monoclinic manganese(II) tungstate (MnWO4) (space group #13), lattice parameters and atomic positions from r2SCAN+U
functional: CAM-B3LYP
calculated direct band gap: 6.48 eV

CaZn2N2 (space group P-3m1)
functional: rVV10
cell length a: 3.486 Å
cell parameter along the c axis: 6.071 Å
experimental value: a = 3.464, c = 6.01 Å (powder X-ray diffraction)